trigonal MgAs₂O₆ (#162) by SevenNet-l3i5 (machine-learned potential) → volume per atom 10.5 Å3/atom
tetragonal LaPd₄In₂ (#139), (101) surface, 8.7 Å thick layer by r²SCAN → γ_surf 1.10 J/m^2
monoclinic ZrNbO₄ (#12), neutral Zr on the Nb site, 36-atom simulation cell, with respect to the elemental phases by HSE06 (remark: doubtful: it includes the strain energy of another functional's geometry) → E_form -2.24 eV
monoclinic Mg₂PdAu₆ (#12), (010) surface, 7.9 Å thick layer by PBEsol → γ_surf 1.33 J/m^2
tetragonal Sr₂CdAl₇ (#115) by SevenNet-0 (machine-learned potential) → volume per atom 23.0 Å3/atom
Hf5In3, (110) film, about 11 Å thick ({100} on the underlying cubic axes), with Mg for the outermost In by PBEsol → mean nearest-neighbour distance 2.999 Å, out-of-plane distance between the outermost atoms 8.964 Å, nearest-neighbour separation between a substitutional atom and the host film 3.054 Å
GaAl2Te3 (C2/m), sheet, 2 layers by r²SCAN+rVV10 → E_vac − E_VBM 5.18 eV
orthorhombic WB₄ (#71) by HSE06 → incompressibility 310 GPa; vs expt.: WB4 (hexagonal hP10, P63/mmc): bulk modulus 262.5 GPa (single crystal, 295 K, single-crystal X-ray diffraction under pressure to 54 GPa)
monoclinic Cd₂HgSe₂Te (#8), (010) surface, 8.8 Å thick layer by PBEsol → electron affinity (EA) 4.35 eV
monoclinic In₃Ga₂P₄Sb (#8) by PBEsol → electron effective mass 0.04 m0
hexagonal PdAg (#187) by r²SCAN → density of electronic states g(E) within roughly 0.2 eV on either side of the Fermi level 0.448 states/eV per atom, mean carrier speed at the Fermi energy 6.688 10⁵ m/s
monoclinic PdPtAs₄ (#14) by PBEsol → density of electronic states g(E) within roughly 0.4 eV on either side of the Fermi level 0.146 states/eV per atom
monoclinic Fe₄TeSe₃S₄ (#8) by PBEsol → ΔHf -0.48 eV atom⁻¹
Cs3OsO4 (I4/mmm), neutral O vacancy, 32-atom cell by r²SCAN → density of electronic states g(E) within roughly 0.4 eV on either side of the Fermi level 0.218 states/eV per atom, spin polarisation near the Fermi level 86.75 %, net spin magnetic moment per cell 6 Bohr magnetons, maximum site-projected spin moment 0.829 Bohr magnetons
tetragonal FeSb₂O₆ (#136), (100) surface, 7.0 Å thick layer by PBEsol → WF 5.92 eV
YScAgCu, (110) film, ≈10 Å thick, Y → Lu substitution at the outermost Y sites by HSE12 → calculated band gap Eg 0.00 eV
monoclinic ScVAsPO₈ (#8) by HSE06 → maximum site-projected spin moment 1.871 Bohr magnetons
Mn₂CoZn, (110) film, ~8 Å thick by PBEsol (remark: doubtful) → magnetic moment 0.90 μB per atom
trigonal NaLiBe₂As₂ (#164), (112̄0) surface, 7.6 Å thick layer by sX-LDA (remark: doubtful: it includes the strain energy of another functional's geometry) → γ_surf 0.75 J/m^2
orthorhombic ZrNiGe (#62), (001) surface, 7.3 Å thick layer by PBEsol → density of electronic states g(E) within roughly 0.2 eV on either side of the Fermi level 0.862 states/eV per atom
monoclinic Ca₂AlTaO₆ (#14), (010) surface, 5.4 Å thick layer by rev-vdW-DF2 → E_vac − E_VBM 5.24 eV
CrMn3S6 (R-3) by LDA → density of electronic states g(E) within roughly 0.4 eV on either side of the Fermi level 0.736 states/eV per atom, spin polarisation near the Fermi level -5.05 %, maximum site-projected spin moment 3.399 Bohr magnetons
monoclinic ordered Cs₀.₂K₀.₈H (#12) by HSE06 → volume per atom 24.9 Å3/atom
YMn2GeSi (I4mm), (100) surface, 7.7 Å film by MACE-MPA-0 (machine-learned potential) → γ_surf 1.67 J/m^2